Computed values

Compound  Symmetry  Case  observed  Functional  Volume [Å³ per atom]
RbBrF6  R-3m  -  -  PET-OMat-S (machine-learned potential)  17.9
α-Bi2SeO5  -  +3% (001) biaxial strain  unstrained Bi2SeO5 (Aem2): volume = 15.91 Å³/atom (293 K, diffraction)  r2SCAN+D3(BJ)  16.5
LiCu3TiTe4  P-43m  -  -  PET-MAD-S 1.6 (machine-learned potential)  25.1
Y2CdCu  P4/mmm  -  -  DFT (LDA)  22.0
chalcopyrite AgInTe2  -  -  volume = 33.02 Å³/atom (diffraction)  DFT-r2SCAN  34.1
AuLi2PSe4  I-42m  -  -  DFT-HSE06  23.0
Ga3NP2  Imm2  -  -  DFT-r2SCAN  16.9
cubic BaSnO3  -  -  volume = 13.87 Å³/atom (diffraction)  HSE12  13.9
HfSn2O6  P-31m  -  -  DFT-HSE06  12.1
CsNO3  R32  -  CsNO3 (P31): volume = 18.00 Å³/atom (diffraction)  DFT-r2SCAN  23.3
CaFeOS  P21  +1.2% (100) biaxial strain  unstrained CaFeOS (P63mc): volume = 17.29 Å³/atom (293 K, diffraction)  DFT-HSE06  18.1
Ag2LiAsTe4  I-4  -  -  HISS+SOC  30.9